DFT results

With PET-OMat-S (machine-learned potential), we obtain for KCoO₂ (P4/nmm, No. 129) (+1% equibiaxial strain in (001)) (remark: not the ground state) a cell volume per atom of 15.1 Å³/atom. Experiment gives unstrained KCoO2 (P4/nmm) a volume of 14.36 Å³/atom (diffraction). Calculations on CsBaBr₃ (I4/mcm, No. 140) with SCAN+rVV10 yield an electron effective mass m* of 0.39 mₑ. With r²SCAN+D4, we obtain for Ca3S2Te (P-3m1) a cell volume per atom of 25.8 Å³/atom. With PBEsol, we obtain for SrSi2 (P63/mmc) an intrinsic resistivity at 300 K of 28.6 μΩ-cm. With PBEsol, we obtain for Pb₂OSe (I4̄2d, No. 122) a cell volume per atom of 28.6 Å³/atom. With r²SCAN, we obtain for Sr₂Au (Pnnm, No. 58) (remark: without LO-TO splitting) a top zone-centre optical mode of 129 cm^-1. With r²SCAN, we obtain for Ti₄Ga₃ (P6/mmm, No. 191) a density of states within about 0.2 eV of the Fermi energy of 0.382 states/eV per atom. Calculations on Ca3N2 (P-3m1) with TPSSh yield a cell volume per atom of 17.4 Å³/atom. With EAM (force field), we obtain for Ta3W2Co (P4/mmm) a second-order elastic constant C44 of 100.5 GPa, a Poisson's ratio νH in the Hill approximation of 0.318, a polycrystalline longitudinal elastic wave velocity vl of 4.298 km s⁻¹, a vt (polycrystal) of 2.220 km s⁻¹ and an elastic-constant Debye temperature TD of 293.2 K. With PBEsol, we obtain for PbGe5Si2 (Pmm2) a cell volume per atom of 23.9 Å³/atom. With MS1, we obtain for pyrite-type SnO2 (Pa-3) (+2.25% shear strain between [110] and [001]) a theoretical lowest direct band-gap energy E_dir of 1.570 eV. Experiment gives unstrained SnO2 (P42/mnm) a band gap of 3.62 eV (300 K). With PBEsol, we obtain for SrCaPt2Ga (C2) a cell volume per atom of 21.9 Å³/atom. With r²SCAN, we obtain for Ge₃C (P3m1, No. 156) (-2.4% equibiaxial strain in (101̄0)) a c lattice constant of 5.939 Å, a mass per unit volume of 5.766 g cm⁻³, an average nearest-neighbour interatomic distance of 2.096 Å, a minimum first-shell coordination distance d_min of Ge of 1.978 Å, a first-shell Ge bond distance (max.) of 2.389 Å and a strain along the (101̄0) plane normal of 1.539 %. Calculations on CdHg₃TeSe₃ (Cm, No. 8) with r²SCAN yield a mass per unit volume of 7.266 g cm⁻³, an average nearest-neighbour interatomic distance of 2.686 Å, a lattice constant a of 8.872 Å, a cell parameter along the b axis of 8.868 Å, a c lattice constant of 7.672 Å and a β (conventional cell) of 125.2 °. With r²SCAN+D3(BJ), we obtain for Sn2PtS4Se2 (C2/m) (+1% biaxial strain in the (100) plane) a lowest optical phonon frequency at Γ (imaginary shown as negative) of 56.62 cm^-1. Calculations on cobalt(II) oxide (R3m, No. 160) with PBEsol yield a magnetic moment per atom of 0.00 μB per atom. With LDA, we obtain for Mg₄ZnO₅ (Immm, No. 71) (-1% equibiaxial strain in (010)) a theoretical VBM–CBM gap of 3.44 eV. Calculations on CsRb₃K₂As₂ (P3m1, No. 156) ([0001] axis strained uniaxially by -2%) with PBEsol (remark: doubtful: the gap is so narrow that the bands may be crossed or inverted) yield a theoretical VBM–CBM gap of 0.02 eV. Calculations on CoGa₂Se₄ (I4̄2m, No. 121) with PBEsol yield a mass per unit volume of 5.353 g cm⁻³, an average nearest-neighbour interatomic distance of 2.368 Å, a lattice constant a of 5.395 Å, a c lattice constant of 10.96 Å and an average distance from the Co site to its 4 nearest neighbors of 2.344 Å. With HSE06, we obtain for SrPbS₂ (P4/mmm, No. 123) (remark: doubtful: it includes the strain energy of another functional's geometry) an energy of mixing ΔE_mix (reference states: PbS and SrS, both in space group Fm3̄m) of -21.80 meV atom⁻¹. Calculations on Ba4BiSbO8 (Cmmm) with SevenNet-0+D3(BJ) (machine-learned potential) yield a lowest optical phonon frequency at Γ (imaginary shown as negative) of -80.24 cm^-1. Calculations on NbMo₂C₂ (R3̄m, No. 166) with r²SCAN+SOC yield a density of states within about 0.2 eV of the Fermi energy of 0.496 states/eV per atom. With PET-OMat-S (machine-learned potential), we obtain for MnAuNi (I4mm, No. 107) (remark: not the ground state) a second-order elastic constant C11 of 143.5 GPa, a second-order elastic constant C12 of 150.6 GPa, a second-order elastic constant C13 of 119.8 GPa, a second-order elastic constant C33 of 175.9 GPa and a second-order elastic constant C44 of 80.69 GPa. Calculations on Bi₂Sb₂S₃Te₃ (R3̄m, No. 166) with rVV10 yield a cell volume per atom of 30.2 Å³/atom.